Task: estimate the r²SCAN+rVV10 result for LaY2P3 (#12).
Answer: heat of formation -1.84 eV atom⁻¹

Task: estimate the r²SCAN+U result for Ni2ZrO5 (#166).
Answer: heat of formation -1.71 eV atom⁻¹

Task: estimate the r²SCAN+rVV10 result for Sb2B3N3TeI (#150).
Answer: heat of formation -0.89 eV atom⁻¹

Q: What does r2SCAN give for Mg2Al2O5 (#10)?
A: The heat of formation is -3.16 eV atom⁻¹.

Task: estimate the r2SCAN result for Pd2MnGa (#139).
Answer: heat of formation -0.59 eV atom⁻¹
As measured, Pd2MnGa (L21, Fm-3m) has a formation enthalpy of -218 kJ/mol.

Q: What does r²SCAN+rVV10 give for GaTiSbO6 (#162)?
A: The heat of formation is -2.30 eV atom⁻¹.

Task: estimate the r²SCAN+rVV10 result for Cd2BeTe3 (#169).
Answer: heat of formation -0.47 eV atom⁻¹

Task: estimate the r²SCAN+rVV10 result for CuRuO4 (#13).
Answer: heat of formation -0.92 eV atom⁻¹

Task: estimate the r²SCAN+rVV10 result for Zn4SnO5 (#166).
Answer: heat of formation -1.38 eV atom⁻¹

Q: What does r2SCAN give for HfFeCu2 (#4)?
A: The heat of formation is -0.15 eV atom⁻¹.

Q: What does r2SCAN give for Ba2TaO5 (Pnma)?
A: The heat of formation is -3.06 eV atom⁻¹.

Q: What does r2SCAN give for NaGaS2 (#122)?
A: The heat of formation is -1.14 eV atom⁻¹.

Q: What does r2SCAN give for BaWCu2 (#166)?
A: The heat of formation is 0.57 eV atom⁻¹.

Q: What does r²SCAN+U give for γ-LiFeO2 (#141)?
A: The heat of formation is -1.95 eV atom⁻¹.
When LiFeO2 (alloy, Fm-3m) is measured, the formation enthalpy is -750.7 kJ/mol (solution calorimetry).

Task: estimate the r²SCAN+rVV10 result for GeIrF8 (#162).
Answer: heat of formation -2.08 eV atom⁻¹

Q: What does r2SCAN give for CoTi2WN5 (#12)?
A: The heat of formation is -0.92 eV atom⁻¹.

Q: What does r2SCAN give for TiMo2N4 (Pbcn)?
A: The heat of formation is -1.05 eV atom⁻¹.

Task: estimate the r²SCAN+rVV10 result for SiS (#53).
Answer: heat of formation -0.47 eV atom⁻¹

Q: What does r²SCAN+rVV10 give for MgTiTe (P4/nmm)?
A: The heat of formation is -0.46 eV atom⁻¹.

Task: estimate the r²SCAN+rVV10 result for Ag2Bi2O3 (#139).
Answer: heat of formation -0.40 eV atom⁻¹

Task: estimate the r2SCAN result for NaSr2Al5P (Imm2) (no spin).
Answer: heat of formation -0.30 eV atom⁻¹

Task: estimate the r2SCAN result for Ir5Bi (#11).
Answer: heat of formation 0.04 eV atom⁻¹

Q: What does r²SCAN+rVV10 give for Pt2O2(SeO3) (#72)?
A: The heat of formation is -0.60 eV atom⁻¹.

Task: estimate the r²SCAN+rVV10 result for Bi2NbO5 (#10).
Answer: heat of formation -1.84 eV atom⁻¹